According to HSE06 hybrid DFT, rhombohedral CaTiF6 (No. 148) has a calculated band gap of 7.12 eV.
At the MS2 level, tetragonal Ti3Pd5 (No. 123) (under uniaxial strain of +2.4% in the [100] direction, other dimensions fixed) shows an average DOS within approximately ±0.2 eV of the Fermi level of 0.635 states/eV per atom.
According to HSE06 hybrid DFT, monoclinic Fe2CuPdTe8 (No. 12) (remark: doubtful: the run may have ended in a false, metastable or unconverged electronic or spin state) has a magnetization M of 0.02 μB per atom.
According to rMGGAC, trigonal FeSb2O6 (No. 163) has a magnetization M of 0.47 μB per atom.
At the r2SCAN meta-GGA level, 87R-SiC (R3m) (+1.2% biaxial strain in the (11-20) plane) shows a volume per atom of 10.5 A^3/atom. As measured, unstrained SiC (R3m) has a volume of 10.35 Å³/atom (diffraction).
According to DFT (PBEsol), trigonal ordered Si0.5Ge0.5C (No. 156) (external pressure of 4 GPa) has a hole effective mass mh* harmonically averaged over directions of 0.580 m_0.
According to rMS-RPBEl, orthorhombic MnCo2B4 (No. 71) (AFM ↑↓↑↓) (remark: doubtful: it includes the strain energy of another functional's geometry) has an energy relative to the ferromagnetically initialized state of 28.02 meV per Mn atom.
At the PET-OMat-S+D3(BJ) (machine-learned potential) level, C3H9ClSi (P21/m) (at 0.5 GPa) shows a volume per atom of 10.3 A^3/atom. As measured, C3H9ClSi (P21/m) at ambient pressure has a volume of 11.72 Å³/atom (157 K, diffraction).
According to HSE06 hybrid DFT, Ba2Pt3CuSn4 (P-4m2) (+1.5% uniaxial strain along [001]) has a calculated band gap of 0.00 eV.
According to DFT (PBEsol), rhombohedral Ni2Cu4Al (No. 160) ((0001) in-plane biaxial strain of -2.4%, no out-of-plane cell relaxation) has a mean distance to the closest neighbouring atom of 2.461 angstrom, a shortest bond length from Al to its first coordination sphere of 2.414 angstrom and a longest Al–neighbour distance in the first coordination sphere of 2.541 angstrom.
According to DFT (PBEsol), monoclinic ZrTi2PtSi4 (No. 6) has an average DOS within approximately ±0.2 eV of the Fermi level of 0.580 states/eV per atom.
According to DFT-LDA, monoclinic RhPbS (No. 14) has a volume per atom of 19.0 A^3/atom.
At the WC level, MoCo3 (P-6m2) shows an average DOS within approximately ±0.2 eV of the Fermi level of 1.138 states/eV per atom, an average Fermi velocity of 2.895 10⁵ m/s, a spin polarization near the Fermi level of -21.83 % and a largest local spin magnetic moment μ_spin of 1.641 μB.
At the DFT (PBEsol) level, cubic Zr4Pt7Ge6 (No. 229) shows an average DOS within approximately ±0.4 eV of the Fermi level of 0.727 states/eV per atom.
At the r2SCAN meta-GGA level, AgCdGaTe2Se (Cc) shows a volume per atom of 30.1 A^3/atom.
According to DFT (PBEsol), tetragonal Fe6AlSi (No. 123) has a magnetization M of 1.64 μB per atom. In experiments on Fe3Al0.5Si0.5 (alloy), the saturation moment per atom is 1.38 μB (10 K, spontaneous magnetisation, vibrating sample magnetometer).
According to r2SCAN meta-GGA, hexagonal V2GaB (No. 194) (cell parameters taken from V2GaC) has a C33 of 350.0 GPa, a C44 of 166.9 GPa, an isotropic Poisson ratio (VRH) of 0.246, a longitudinal sound velocity vl (polycrystalline) of 7.649 km s⁻¹, a transverse acoustic velocity vT in polycrystalline form of 4.441 km s⁻¹ and a Debye temperature (elastic) of 644.8 K.
At the DFT (PBEsol) level, Ga7N3As4 (R3m) (at 8 GPa) shows a volume per atom of 16.2 A^3/atom.
According to DFT (PBEsol), tetragonal YCrGa5 (No. 123) (NSP calculation) has a volume per atom of 17.4 A^3/atom.
At the HSE06 hybrid DFT level, tetragonal RuRhNi2Cu8 (No. 139) (remark: doubtful) shows a spin polarization near the Fermi level of -26.23 %.
At the DFT (PBEsol) level, NaHg (Cmcm) (at 2 GPa) shows an average DOS within approximately ±0.4 eV of the Fermi level of 0.375 states/eV per atom.
According to evGW0@r2SCAN, trigonal BaNaAlF6 (No. 149) (external pressure of 1.5 GPa) has a calculated direct band gap of 11.42 eV.
According to r2SCAN meta-GGA, tetragonal RuNi3Al4 (No. 123) has a density ρ of 6.587 g cm⁻³, a mean distance to the closest neighbouring atom of 2.497 angstrom, a cell length a of 4.109 angstrom, a lattice constant c of 5.751 angstrom and an average distance from the Ni site to its 8 nearest neighbors of 2.501 angstrom.
According to PET-MAD-S 1.6 (machine-learned potential), scheelite-type LuVO4 (I41/a) (+2% uniaxial strain along [110]) has a volume per atom of 11.4 A^3/atom. Experiment gives unstrained LuVO4 (I41/amd) a volume of 12.80 Å³/atom (298 K, diffraction).
At the DFT (PBEsol) level, Mn3Si (Pm-3n) shows an E_form of -0.34 eV/atom. Measurements on Mn3Si (Fm-3m) find a formation enthalpy of -103 kJ/mol (298 K).
At the HSEsol level, orthorhombic Fe5Ir (No. 38) (sheared by +0.75% between the [100] and [001] axes) shows an average DOS within approximately ±0.2 eV of the Fermi level of 0.470 states/eV per atom and a spin polarization near the Fermi level of -39.64 %.
At the DFT-LDA level, trigonal ordered MoSe0.25Te1.75 (No. 156) ((0001) in-plane biaxial strain of -3.6%, no out-of-plane cell relaxation) (remark: doubtful: the gap is so narrow that the bands may be inverted) shows an average electron effective mass of 0.37 m_0.
At the r2SCAN meta-GGA level, rhombohedral Al6SbAs5 (No. 146) shows a B0 of 72 GPa.
At the DFT (PBEsol) level, trigonal HgSiSe (No. 156) shows a volume per atom of 21.5 A^3/atom.
At the BEEF-vdW level, tetragonal Pt5CoAl4 (No. 123) (remark: doubtful: it relaxed to a cell whose proportions differ from the given one's by over 8%) shows an E_form of -0.74 eV/atom.
At the DFT (PBEsol) level, hexagonal PbTe (No. 194) (NiAs-type before relaxation) shows a C44 of 38.35 GPa, an isotropic Poisson ratio (VRH) of 0.294, a longitudinal sound velocity vl (polycrystalline) of 2.917 km s⁻¹, a transverse acoustic velocity vT in polycrystalline form of 1.575 km s⁻¹ and a Debye temperature (elastic) of 161.6 K. Experiment gives PbTe (Fm-3m) a Poisson's ratio of 0.28 (300 K, ultrasonic pulse-echo) and a Debye temperature of 136 K (from elastic constants, ultrasonic wave velocity). Experiment gives PbTe (NaCl type, Fm-3m) a longitudinal speed of sound of 2.9 km/s. Experiment gives PbTe (rock-salt, Fm-3m) a transverse speed of sound of 1610 m/s, or 1.61 km/s (ultrasonic).
At the SevenNet-l3i5 (machine-learned potential) level, rhombohedral CoNi3GeSi3 (No. 146) shows a minimum optical phonon frequency ω_min at the Γ point (imaginary modes negative) of 87.64 cm-1.